TiRu2RhAl2 (Cmmm), uniaxially strained by +2.4% along [010] / r²SCAN+SOC / volume 14 Å³ per atom
Ti2Bi (I4/mmm) / PBEsol / volume 20 Å³ per atom
NaLiSrSiO4 (I-4), biaxially strained by -3% in the (001) plane / AM05 / volume 12 Å³ per atom
CuAl2-type AgIn2, at a pressure of 2 GPa / HSE06 / volume 22 Å³ per atom [experimental value: AgIn2 (I4/mcm) at ambient pressure: volume 22.17 Å³/atom (diffraction)]
Cs2TlIrCl6 (Fm-3m) / r2SCAN / volume 31 Å³ per atom
Ca2MgN6C6O6 (R-3) / HSE06 / volume 10 Å³ per atom
MgYPdAu (F-43m) / HSE06 / volume 20 Å³ per atom
MoPt2 (Immm) / AM05 / volume 15 Å³ per atom [experimental value: volume 14.77 Å³/atom (diffraction)]
Hf3ZrRh2 (P4/mmm) / PBEsol / volume 18 Å³ per atom
α-GeTe (R3m), +1% biaxial strain in the (0001) plane / PET-MAD-S 1.6 (machine-learned potential) / volume 28 Å³ per atom [experimental value: unstrained GeTe (Fm-3m): volume 27.27 Å³/atom (diffraction)]
Sr2TiAlO6 (Fm-3m) / SCAN / volume 11 Å³ per atom
Rb2AuCuSe2 (C2/m) / PBEsol / volume 33 Å³ per atom
Zn2AuCu (P4/mmm) / r2SCAN / volume 14 Å³ per atom [experimental value: Zn2AuCu (Fm-3m): volume 14.38 Å³/atom (diffraction)]
W2HfSi2C5 (P3m1) / PBEsol / volume 12 Å³ per atom
ZnN2F2 (C2/m), at a pressure of 0.5 GPa / vdW-DF2 / volume 14 Å³ per atom
SrTiO3 (Imma) / rigid-ion Morse (force field) (remark: doubtful) / volume 12 Å³ per atom [experimental value: SrTiO3 (Pm-3m): volume 11.91 Å³/atom (diffraction)]
L12 VPd3, uniaxially strained by +1.5% along [111] / MEAM (force field) (remark: not the ground state) / volume 15 Å³ per atom [experimental value: unstrained VPd3 (I4/mmm): volume 14.34 Å³/atom (diffraction)]
MgLu2O4 (Cmce) / r2SCAN / volume 12 Å³ per atom
CuAlSi2O6 (R32) / HSE06 / volume 8 Å³ per atom
Si3CSn2 (Imm2), biaxially strained by -0.75% in the (100) plane / PBEsol / volume 20 Å³ per atom
InN (F-43m) / vdW-DF-cx / volume 16 Å³ per atom [experimental value: InN (P63mc): volume 15.39 Å³/atom (diffraction)]
La2YCu3O6 (C2/m) / MACE-MPA-0+D3(BJ) (machine-learned potential) / volume 17 Å³ per atom
SrPtSb (P63/mmc) / r²SCAN+rVV10 / volume 27 Å³ per atom
CsNaOsO4 (I-4) / MACE-MPA-0 (machine-learned potential) / volume 24 Å³ per atom
Cs2OsO2F4 (C2/m), +2.4% uniaxial strain along [001] / PBEsol / volume 19 Å³ per atom
MnCo (Pm-3m), biaxially strained by +3.6% in the (110) plane / MEAM (force field) / volume 12 Å³ per atom
LuScSe2BrCl (Pmm2) / LDA / volume 26 Å³ per atom
Lu2SiS (R-3m) / r2SCAN / volume 21 Å³ per atom
InSH (P-6m2) / r2SCAN / volume 15 Å³ per atom
LuTi2InC (P4/mmm) / HSE06 / volume 17 Å³ per atom
MnRuNiAl (F-43m), uniaxially strained by +0.75% along [001] / HSE06 / volume 13 Å³ per atom
K2CsOI (P4/mmm) / BLYP / volume 37 Å³ per atom